First-principles data

When hexagonal ZrSiC$_{2}$ [#186] is calculated with LAK, the average electron effective mass is 0.27 m_e.
We ran r2SCAN on monoclinic Y$_{3}$Ga$_{2}$Al$_{3}$N$_{8}$ [#6] and found that its calculated smallest direct gap is 2.345 eV.
When R8 elemental silicon [#148] is calculated with PET-MAD-S 1.6 (machine-learned potential), the Hill-averaged shear modulus G$_{H}$ is 64.12 GPa, the Hill Young's modulus E$_{H}$ is 152.3 GPa, the c$_{11}$ is 181.3 GPa, the c$_{12}$ is 39.51 GPa, the c$_{13}$ is 38.58 GPa and the c$_{33}$ is 140.7 GPa. Experimentally, Si (phase not stated) has a shear modulus of 66.5 GPa (isotropic average) and a Young's modulus of 160 GPa (polycrystal, microscale structure).
When half-Heusler HfNiSi (under uniaxial strain of +0.75% in the [001] direction) is calculated with RPBE, the atomic volume is 16.6 Å³ per atom.
When trigonal MgZn$_{3}$O$_{4}$ [#156] (under biaxial strain of -0.5% in the (11$\bar{2}$0) plane) is calculated with PBEsol, the strain perpendicular to the (11$\bar{2}$0) plane is 0.552 %.
When Cr2CGe [P63/mmc] (on the lattice of Ti2CGe) is calculated with PBE, the near-Fermi-level density of states (DOS, window half-width ≈ 0.2 eV) is 0.724 states/eV per atom, the spin polarization P close to the Fermi level is 20.20 % and the largest on-site spin moment is 1.261 μB.
We ran r2SCAN on tetragonal PtPd$_{3}$CuAl$_{3}$ [#99] (under biaxial strain of -1.2% in the (100) plane) and found that its near-Fermi-level density of states (DOS, window half-width ≈ 0.2 eV) is 0.317 states/eV per atom and its average in-plane stress (tensile positive) is -0.528 GPa.
We ran PET-OMat-S (machine-learned potential) on hexagonal Mg$_{4}$SeTe$_{3}$ [#187] and found that its formation energy is -0.90 eV per atom.
We ran MACE-MPA-0 (machine-learned potential) on tetragonal BaCaSn$_{2}$O$_{6}$ [#99] and found that its formation energy is -2.29 eV per atom.
We ran PBE on monoclinic BaHfGe$_{2}$Cl [#9] (under uniaxial strain of +2.4% in the [100] direction) and found that its near-Fermi-level density of states (DOS, window half-width ≈ 0.2 eV) is 0.349 states/eV per atom, its energy relative to the unstrained structure is 2.058 meV atom⁻¹ and its axial stress under uniaxial loading (tensile positive) is 1.048 GPa.
When half-Heusler ZrPdSn (under biaxial strain of -0.75% in the (111) plane) is calculated with MACE-MPA-0 (machine-learned potential), the atomic volume is 21.6 Å³ per atom. When unstrained ZrPdSn (F-43m) is measured, the volume is 21.05 Å³/atom (diffraction).
When trigonal tin monocarbide [#156] is calculated with rev-vdW-DF2, the near-Fermi-level density of states (DOS, window half-width ≈ 0.2 eV) is 0.230 states/eV per atom.